formula & space group & theory & result & lab value \\
\hline
orthorhombic Bi2Se3 & Pnma & PET-MAD-S 1.6 (machine-learned potential) & volume 30.0 Å³/atom & volume 28.11 Å³/atom (diffraction) \\
F8 Sr1 Y2 & P4/mmm, #123 & MS2 & computed smallest direct gap 7.242 eV & - \\